Simulation summary

LiICl [P1, no. 1] | GGA-PBEsol | ρ_calc 3.042 g/cm^3 | average distance from each atom to its closest neighbor 2.472 Å | unit cell dimension a 4.199 Å | length of lattice vector b 4.252 Å | c 10.45 Å | average distance from the Li site to its first coordination shell 3.061 Å
monoclinic ZrO₂ [P2₁/c, no. 14] | r²SCAN | ρ_calc 5.770 g/cm^3 | average distance from each atom to its closest neighbor 2.089 Å | unit cell dimension a 5.156 Å | length of lattice vector b 5.229 Å | c 5.332 Å | conventional unit cell angle β 99.39 deg; vs measured: density = 5.826 g/cm³ (baddeleyite), a = 5.145, b = 5.208 Å (monoclinic (baddeleyite), on the paper's own axes)
HfZrGa [P63/mmc] | r²SCAN | ρ_calc 9.615 g/cm^3 | average distance from each atom to its closest neighbor 2.826 Å | unit cell dimension a 4.818 Å | c 5.833 Å | Ga-site bond length averaged over the 11 nearest neighbours 3.002 Å
Ga₂Al₂Sb₃P₇ [Imm2, no. 44] | GGA-PBEsol | ρ_calc 4.003 g/cm^3 | average distance from each atom to its closest neighbor 2.408 Å | unit cell dimension a 3.868 Å | length of lattice vector b 27.41 Å | c 6.068 Å | Sb-site bond length averaged over the 4 nearest neighbours 2.708 Å
CSi₃ [Pmmn, no. 59] | r²SCAN | ρ_calc 2.697 g/cm^3 | average distance from each atom to its closest neighbor 1.929 Å | unit cell dimension a 3.419 Å | length of lattice vector b 7.004 Å | c 4.949 Å | average bond length from C to its 4 closest atoms 1.953 Å
Cs₂ZnCl₅ [P4/mmm, no. 123] | r²SCAN | ρ_calc 3.259 g/cm^3 | average distance from each atom to its closest neighbor 2.688 Å | unit cell dimension a 7.044 Å | c 5.221 Å | nearest-neighbor distance averaged over Cl atoms 2.418 Å
AuNO₃ [R-3c, no. 167] | GGA-PBEsol | ρ_calc 6.557 g/cm^3 | average distance from each atom to its closest neighbor 1.500 Å | unit cell dimension a 4.951 Å | c 18.54 Å | Au-site bond length averaged over the 6 nearest neighbours 2.426 Å
antifluorite K₂O [Fm-3m, no. 225] | r²SCAN | ρ_calc 2.418 g/cm^3 | average distance from each atom to its closest neighbor 2.759 Å | unit cell dimension a 6.372 Å | K-site bond length averaged over the 4 nearest neighbours 2.759 Å; vs measured: density = 2.32 g/cm³ (CaF2 type), a = 6.449 Å (antifluorite)